{"formula": "AsNbO4", "sg": "Cmcm", "xc": "DFT-PBE", "frequency of the lowest Γ-point optical mode (negative values denote imaginary frequencies) [cm-1]": -189.8, "mean high-frequency relative permittivity": 6.657, "mean long-wavelength refractive index": 2.580}
{"formula": "CoNiGeSi", "sg": "Pmn2₁", "xc": "SevenNet-0 (machine-learned potential)", "remark": "without LO-TO splitting", "highest-frequency Γ mode without LO–TO splitting [cm-1]": 358}
{"formula": "Cu₂AlGaO₄", "sg": "P3̄m1", "xc": "DFT-PBE", "static dielectric constant": 10.1}
{"formula": "RuIr₃Si₈", "sg": "C2/m", "xc": "DFT-PBEsol", "atomic volume [Å^3/atom]": 15.2}
{"formula": "ZrTiSi4", "sg": "C2/m", "xc": "LAK", "electronic DOS in a window of about ±0.4 eV centered on the Fermi energy [states/eV per atom]": 0.273}
{"formula": "In₃PSb₂", "sg": "I4/mmm", "case": "-0.8% uniaxial strain along [100]", "xc": "DFT-PBE", "atomic volume [Å^3/atom]": 26.5}
{"formula": "Ag₂Ti₇Cr₂O₁₉", "sg": "C2/m", "xc": "DFT-r2SCAN", "net magnetic moment μ [Bohr magnetons per atom]": 0.13}
{"formula": "1T-PtSe₂", "case": "-3% biaxial strain in the (0001) plane", "xc": "DFT (LDA)", "electronic DOS in a window of about ±0.2 eV centered on the Fermi energy [states/eV per atom]": 0.255}
{"formula": "WO3", "sg": "Pm-3m", "case": "-2% uniaxial strain along [110]", "xc": "DFT-PBE", "remark": "without LO-TO splitting", "highest-frequency Γ mode without LO–TO splitting [cm-1]": 583}
{"formula": "TaW₆Mo", "sg": "P2/m", "case": "+1% biaxial strain in the (001) plane", "xc": "DFT-r2SCAN", "electronic DOS in a window of about ±0.2 eV centered on the Fermi energy [states/eV per atom]": 0.386}
{"formula": "MgZrO₃", "sg": "P4mm", "xc": "DFT (LDA)", "calculated electronic band gap [eV]": 2.24}
{"formula": "NaAsTe2", "sg": "P4/mbm", "xc": "DFT-PBEsol", "lattice parameter a [Å]": 7.619, "c-axis lattice parameter [Å]": 3.655, "ρ_calc [g/cm^3]": 5.528, "mean nearest-neighbor separation [Å]": 2.917, "minimum first-shell coordination distance d_min of As [Å]": 2.787, "longest As bond length in the first coordination shell [Å]": 2.787}
{"formula": "Nb₃Sn", "sg": "Pm3̄m", "case": "-0.5% biaxial strain in the (111) plane", "xc": "DFT-PBE", "remark": "doubtful", "mean Fermi velocity ⟨vF⟩ [10⁵ m/s]": 2.993}
{"formula": "Ga₅AlN₆", "sg": "Cm", "xc": "GFN1-xTB (tight binding)", "frequency of the lowest Γ-point optical mode (negative values denote imaginary frequencies) [cm-1]": 96.43}
{"formula": "rock-salt MgS", "sg": "Fm-3m", "case": "at 2.5 GPa", "xc": "r2SCAN+D3(BJ)-ATM", "calculated electronic band gap [eV]": 3.55}
{"formula": "GaAl₂P₃", "sg": "I4̄m2", "xc": "DFT (LDA)", "remark": "doubtful", "effective mass of electrons [m_e]": 0.33}
{"formula": "ZnMn₂Te₃", "sg": "P3̄m1", "xc": "RPBE", "electronic DOS in a window of about ±0.4 eV centered on the Fermi energy [states/eV per atom]": 0.237, "largest atomic spin magnetic moment [Bohr magnetons]": 4.090}
{"formula": "Ba₂ZrPbO₆", "sg": "P4/mmm", "xc": "MACE-MPA-0 (machine-learned potential)", "GH [GPa]": 64.83, "VRH Young's modulus [GPa]": 164.6, "νH": 0.270, "longitudinal acoustic velocity (polycrystalline average) [km/s]": 5.428, "transverse sound velocity vt of the polycrystalline aggregate [km/s]": 3.048, "Debye temperature from elastic constants [K]": 401.4}
{"formula": "LuNi2Si2", "sg": "I4/mmm", "xc": "DFT-PBEsol", "atomic volume [Å^3/atom]": 14.1}
{"formula": "SbBPAs", "sg": "R3m", "case": "on the lattice of TlBPAs", "xc": "DFT-r2SCAN", "electronic density of states at the Fermi level N(EF) [states/eV per atom]": 0.366, "mean Fermi velocity ⟨vF⟩ [10⁵ m/s]": 5.932}
{"formula": "Se", "sg": "P3₁21", "case": "+1.5% uniaxial strain along [0001]", "xc": "MACE-MPA-0+D3(BJ) (machine-learned potential)", "remark": "doubtful: it relaxed to a cell whose proportions differ from the given one's by over 8%", "atomic volume [Å^3/atom]": 28.7, "measured": "unstrained Se (P3221): volume = 27.10 Å³/atom (diffraction)"}
{"formula": "NbTaV₂O₈", "sg": "Pm", "case": "+1% biaxial strain in the (001) plane", "xc": "DFT-PBE", "longest Ta bond length in the first coordination shell [Å]": 2.154, "perpendicular strain ε⊥ along the (001) normal [%]": -1.169}
{"formula": "YTaO₄", "sg": "P4̄m2", "xc": "DFT-r2SCAN", "formation energy [eV atom⁻¹]": -3.37, "measured": "YTaO4 (M' monoclinic, P2/c): formation enthalpy = -2067 kJ/mol (powder, 298 K, oxide melt solution calorimetry with literature oxide enthalpies)"}
{"formula": "Ta₃NbS₇Se", "sg": "P3m1", "case": "+3% biaxial strain in the (0001) plane", "xc": "PBE+D3(BJ)", "strain energy per atom [meV/atom]": 24.62, "mean biaxial stress (tension positive) [GPa]": 6.812}